DFT results

Formula  Space group  System  experiment  Theory  Volume [Å³ per atom]
tetragonal LiBO2  -  +0.75% biaxial strain parallel to (001)  unstrained LiBO2 (P21/c): volume = 9.26 Å³/atom (diffraction)  PBEsol  7.2
L12 ScAl3  Pm-3m, cubic  at a pressure of 5 GPa  -  PBEsol  16.1
L12 ScPd3  Pm-3m, cubic  -  volume = 15.63 Å³/atom (diffraction)  r2SCAN  15.7
zinc-blende CdS  -  -0.75% biaxial strain parallel to (111)  unstrained CdS (F-43m): volume = 24.81 Å³/atom (diffraction)  PBE  25.7
cubic perovskite CsHgF3  Pm-3m, cubic  -  volume = 19.09 Å³/atom (diffraction)  WC  18.6
In2PSb  P-4m2, tetragonal  -  -  PBE+D3  30.8
zinc-blende ZnO  -  -1% biaxial strain parallel to (001)  unstrained ZnO (P63mc): volume = 11.90 Å³/atom (293 K, diffraction)  Tersoff (force field)  11.7
AlWMoNi  F-43m, cubic  -  -  EAM (force field)  15.4
Mo  Im-3m, cubic  -  volume = 15.59 Å³/atom (diffraction)  MEAM (force field)  15.6
GaAlP2  P-4m2  +2.4% biaxial strain in the (110) plane  -  PBEsol  20.7
body-centered cubic Ta  -  -  volume = 18.01 Å³/atom (diffraction)  PBE  18.3
Cs2NiF6  Fm-3m, cubic  -  -  PBE  20.8
NaSbF6  Fm-3m, cubic  at a pressure of 5 GPa  NaSbF6 (Fm-3m) at ambient pressure: volume = 17.13 Å³/atom (diffraction)  PBEsol  16.1
RhCuAl2  P3m1, trigonal  -  -  PBEsol  13.9
3C-SiC  F-43m  +1.5% biaxial strain in the (110) plane  unstrained SiC (F-43m): volume = 10.35 Å³/atom (diffraction)  EDIP (force field)  10.6
ZrSiC2  P3m1  -  -  PBE  13.5
TaWVRu  F-43m, cubic  -  -  PBEsol  14.8
PbTiSe3  P4mm, tetragonal  -  -  LAK  30.3
B2 OsAl  -  -  -  rSCAN  13.5
NbHfCN  P4/mmm, tetragonal  -  -  AM05  11.1
Heusler LuPd2In  -  -  -  PET-OMAD-S (machine-learned potential)  18.1
Li2O  Fm-3m, cubic  at a pressure of 8 GPa  Li2O (Fm-3m) at ambient pressure: volume = 8.23 Å³/atom (diffraction)  RPBE  8.0
bcc Rb  -  at a pressure of 4.5 GPa  Rb (Im-3m) at ambient pressure: volume = 88.56 Å³/atom (90 K, diffraction)  PBE  50.5
zinc-blende ZnSe  F-43m, cubic  -  volume = 22.76 Å³/atom (diffraction)  PBEsol  22.4
K4Li4TeS3  I4mm, tetragonal  -  -  PET-OMAD-S (machine-learned potential)  23.1
Rb2PtC2  P-3m1, trigonal  +1.5% biaxial strain parallel to (0001)  unstrained Rb2PtC2 (P-3m1): volume = 26.08 Å³/atom (diffraction)  PET-OMat-S (machine-learned potential)  27.9
B1 HfC  -  -  -  PBEsol  12.2
LiGa  Fd-3m, cubic  -  volume = 14.67 Å³/atom (diffraction)  PBE  15.6
AlNiBN  P4/nmm, tetragonal  -  -  PBE  9.5
body-centered cubic V  -  -  volume = 13.85 Å³/atom (diffraction)  PBE  13.5
Ag  Fm-3m  at 3 GPa  Ag (Fm-3m) at ambient pressure: volume = 16.87 Å³/atom (diffraction)  EAM (force field)  16.6
Ga2InN3  I-4m2  -  -  PBEsol  12.7